First-principles data

Q: What does r2SCAN meta-GGA give for SnGa2Y (P4/mmm, #123)?
A: The nearest neighbours (Ga–Sn) is 3.09 Å and the nearest neighbours (Y–Ga) is 3.09 Å.

Q: What does r2SCAN+rVV10 give for C22H16AgN2O8S8 (P-1)?
A: The mean Bader charge (Ag) is 0.42 e, the mean Bader charge (C) is 0.34 e, the mean Bader charge (O) is -1.12 e, the mean Bader charge (N) is -1.39 e, the mean Bader charge (H) is 0.09 e and the mean Bader charge (S) is 0.31 e.

Q: What does r2SCAN meta-GGA give for In4MgLa15 (P4/mmm, #123)?
A: The magnetisation is 0.040 T and the spin polarisation at Fermi level is 11 %.

Task: estimate the r2SCAN meta-GGA result for Ru2NdBa3O9 (P63/m, #176).
Answer: volume 15.2 Å³ per atom
Measurements on Ru2NdBa3O9 (P63/mmc) find a volume of 14.96 Å³/atom (diffraction).